DFT results

When the Si(C)^{0} defect (site 2 of 2) in Si2CGe (P3m1) (32 atoms per supercell) is calculated with GGA-PBE, the average outward relaxation of the first-neighbor shell around the defect is 0.263 Å and the maximum change in position of a host atom is 0.449 Å.

When an A-type Lu2O3(0001) slab (17.2 Å thick) is calculated with WC (remark: doubtful: it includes the strain energy of another functional's geometry), the surface energy γ is 0.96 J/m2.

When InAl3NAs3 (Pmm2) is calculated with PET-OMAD-S (machine-learned potential), the volume is 20.5 Å^3/atom.

We ran r²SCAN on a scheelite-type NaO4I(001) slab (8.8 Å thick) and found that its electron affinity χ is 5.77 eV.

When AlGa3Sb2Bi2 (C2) is calculated with PET-OMat-S+D3(BJ) (machine-learned potential), the Hill shear modulus is 25.21 GPa, the Hill Young's modulus EH is 63.90 GPa, the highest zone-center phonon frequency of the computed cell is 308.2 cm⁻¹ and the energy relative to the composition-weighted average of Ga2SbBi and Al2SbBi in their I-42d forms is 2.737 meV per atom.

When a wurtzite CdTe(10-10) slab (P6_3mc) (16.2 Å thick) is calculated with PW91 (remark: doubtful: it includes the strain energy of another functional's geometry), the surface energy γ is 0.19 J/m2.

We ran HSE03 on the v(N)^{0} defect (site 1 of 2) in β-Ge3N4 (P6_3/m) (28 atoms per supercell) (remark: doubtful) and found that its cell spin magnetic moment is 0.006 μB and its maximum atom-resolved spin moment is 0.001 μB.

When the v(C)^{0} defect (next to 4 Ti and 2 W) in titanium tungsten carbide Ti3WC2 (Ima2) (vs. pure elements, 24 atoms/cell) is calculated with PET-OMat-S (machine-learned potential), the energy of formation is 2.49 eV.

We ran PBE0@PBE on WSSe (R3m) and found that its calculated largest gap near EF is 1.906 eV and its calculated gap between the highest occupied and lowest unoccupied levels is 1.906 eV. Experimentally, WSSe (R3m) has an optical gap of 1.77 eV (film, 1 layer, 295 K, micro-photoluminescence peak).

When the Sb(Ge) defect in ordered Sn0.25Si0.25Ge0.5 (P-4m2) (Sb doping level: 12.5%) is calculated with GGA-PBEsol, the a-axis lattice constant is 4.169 Å, the cell length c is 5.896 Å, the doped-site bond distance d_avg, averaged over the 4 nearest neighbours is 2.715 Å and the relative change in mean atomic volume is 3.680 %.

We ran GGA-PBEsol on a freestanding sheet of Al3BN4 and found that its average two-dimensional elastic modulus E2D is 135.2 N/m.

We ran GGA-PBEsol on a neutral C interstitial in LaPt2Si2 (I4/mmm) (25-atom cell) and found that its DOS within ~0.4 eV of EF is 0.414 states/eV per atom.